1. LaFeSi (space group P4/nmm, tetragonal), pressurized to 5 GPa: DFT-PBEsol V/N 18 A^3/atom
2. Ag3In3Bi2 (space group Pm, monoclinic): DFT-PBEsol V/N 24 A^3/atom
3. ordered Mg0.75Zn0.25O (space group Imm2, orthorhombic), +2% uniaxial strain parallel to [100]: DFT-PBEsol V/N 11 A^3/atom
4. LiNiO2 (space group P4/mmm, tetragonal): DFT-PBE V/N 8 A^3/atom
5. ordered Ta0.25Nb0.75N (space group Pmm2, orthorhombic), +4.5% (001) biaxial strain: SCAN V/N 12 A^3/atom
6. antiperovskite Ca3PbO: PET-OMAD-S (machine-learned potential) V/N 22 A^3/atom [experiment: volume 22.77 Å³/atom (diffraction)]
7. TiTa2Si6 (space group C222, orthorhombic): DFT (LDA) V/N 14 A^3/atom
8. TiPt3Si3Ge (space group Pm, monoclinic), -1% uniaxial strain parallel to [010]: DFT-PBE V/N 16 A^3/atom
9. PbBi2Te4 (space group I-4m2, tetragonal), pressurized to 6 GPa: MACE-MPA-0 (machine-learned potential) V/N 33 A^3/atom
10. RhCuAl2 (space group P4/mmm, tetragonal): PET-OMAD-S (machine-learned potential) V/N 13 A^3/atom
11. SrTiO3 (space group P4mm, tetragonal), pressurized to 15 GPa: DFT-PBEsol V/N 11 A^3/atom [experiment: SrTiO3 (Pm-3m) at ambient pressure: volume 11.91 Å³/atom (diffraction)]
12. InGaSe2 (space group R3m): PBE+D3(BJ) V/N 27 A^3/atom
13. HfSi6C7 (space group R3m): DFT-PBE V/N 11 A^3/atom
14. β-LiAl, -1.5% (001) biaxial strain: DFT-PBEsol V/N 16 A^3/atom
15. PbSnAs2 (space group R3m, rhombohedral): r2SCAN+rVV10 V/N 33 A^3/atom
16. RuCo7 (space group P4/mmm, tetragonal): SevenNet-l3i5 (machine-learned potential) V/N 11 A^3/atom
17. ordered SrZr0.5Hf0.5O3 (space group Amm2, orthorhombic): DFT-PBE V/N 14 A^3/atom
18. ordered In0.25Sc0.5Al0.25N (space group P-4m2, tetragonal), -2.25% uniaxial strain parallel to [100]: MACE-MPA-0 (machine-learned potential) V/N 14 A^3/atom
19. TaW3S7Se (space group P3m1, trigonal), -1.5% (0001) biaxial strain: PBE+D3(BJ) V/N 18 A^3/atom
20. pre-perovskite PbTiO3 (space group I4/m), +1.5% biaxial strain in the (001) plane: DFT-PBE V/N 16 A^3/atom [experiment: unstrained PbTiO3 (I4/m): volume 14.65 Å³/atom (293 K, diffraction)]
21. ordered CuIn0.5Al0.5S2 (space group P-3m1, trigonal): DFT-PBE V/N 21 A^3/atom
22. ordered W0.5Mo0.5S1.5Se0.5 (space group P3m1, trigonal), -3.6% uniaxial strain parallel to [0001]: PET-OMat-S+D3(BJ) (machine-learned potential) V/N 18 A^3/atom
23. TaVS5 (space group Pm, monoclinic), pressurized to 1 GPa: SevenNet-l3i5 (machine-learned potential) V/N 21 A^3/atom
24. Ta4Nb3C7 (space group R-3m, rhombohedral), -1.5% (0001) biaxial strain: PET-MAD-S 1.6 (machine-learned potential) V/N 11 A^3/atom
25. Li4Ag2ZnGe (space group R3m, rhombohedral), +0.75% uniaxial strain parallel to [0001]: DFT-PBEsol V/N 15 A^3/atom
26. RuNiGe2 (space group Pmc2_1, orthorhombic), +2.4% (001) biaxial strain: PET-OMat-S (machine-learned potential) V/N 15 A^3/atom
27. NaMoO2 (space group R-3m, rhombohedral): DFT-PBEsol V/N 10 A^3/atom
28. hexagonal Li3Sb (space group P6_3/mmc, hexagonal): DFT-PBE V/N 20 A^3/atom [experiment: volume 19.88 Å³/atom (diffraction)]
29. ordered Sc0.25In0.25Al0.5N (space group Pm, monoclinic): DFT-PBEsol V/N 13 A^3/atom
30. Cu2TeSe (space group P3m1): DFT-PBEsol V/N 21 A^3/atom
31. In2Ga3P2As3 (space group Imm2), at 4 GPa: DFT (LDA) V/N 22 A^3/atom
32. layered hexagonal ScN: SevenNet-l3i5 (machine-learned potential) V/N 14 A^3/atom [experiment: ScN (Fm-3m): volume 11.39 Å³/atom (diffraction)]